Compound & Symmetry & Case & Theory & Average volume per atom [Å3/atom] & observed \\
\hline
sodium calcium lanthanum chloride NaCaLaCl6 & P3 & - & PBEsol & 23 & - \\
V4NiPd & Cmmm & +1.5% biaxial strain in the (001) plane & SevenNet-l3i5 (machine-learned potential) & 13 & - \\
In2Al2PAsSb2 & Cm & - & BEEF-vdW & 29 & - \\
tin monosulfide (SnS) & I41md & - & PBEsol & 24 & SnS (Pnma): volume 24.54 Å³/atom (diffraction) \\
Zn6S3Se2Te & P-4m2 & - & r²SCAN & 22 & - \\
calcium aluminum sulfide Ca3Al2S6 & R3 & - & PBEsol & 24 & - \\
InAl2GaAsBi3 & Pm & at a pressure of 3 GPa & Hartree-Fock & 30 & - \\
barium iridium rhodium boride BaIrRhB2 & F222 & - & BEEF-vdW & 18 & - \\